Simulation summary

LDA gives a neutral Li vacancy (site 1 of 2) in 9R Li (space group R-3m) (48-atom cell, from the pure elements) (remark: doubtful: it includes the strain energy of another functional's geometry) a formation energy E_f of 0.70 eV.
PBE predicts that the (11-20) surface of PtSeTe (space group P3m1) (9.8 Å film) has an electron work function of 4.96 eV.
PBEsol gives ordered Bi₂Se₀.₅S₂.₅ (space group P2₁/m) an atomic volume of 24.8 Å3/atom.
PBE gives a sheet of Bi2SbAsSe3Te3 (remark: doubtful: it includes the strain energy of another functional's geometry) a mixing energy relative to isostructural Bi₂Sb₂Se₃Te₃ and Bi₂As₂Se₃Te₃ sheets of -0.136 meV/atom.
HSE06@PBE gives the (100) face of Zn₃SSe₂ (space group Cmc2₁) (film 17.6 angstroms in thickness) a conduction band minimum below the vacuum level of 3.50 eV.
PBEsol predicts that AuAl (space group P21/m) (remark: doubtful: it includes the strain energy of another functional's geometry) has a ΔH_f of -0.42 eV per atom. As measured, AuAl (phase not stated) has a formation enthalpy of -18.5 kcal/mol (298 K).
MACE-MPA-0 (machine-learned potential) gives a neutral oxygen monovacancy (site 2 of 2) in CdNa₂SiO₄ (space group C222₁) (supercell size: 32 atoms, reference: pure elements) a formation energy E_f of 4.91 eV.
r2SCAN+rVV10 predicts that Tl₂SnCl₆ (thallium hexachlorostannate) (space group I4/mmm) has an atomic volume of 26.7 Å3/atom. Experimentally, Tl2SnCl6 (Fm-3m) has a volume of 27.53 Å³/atom (diffraction).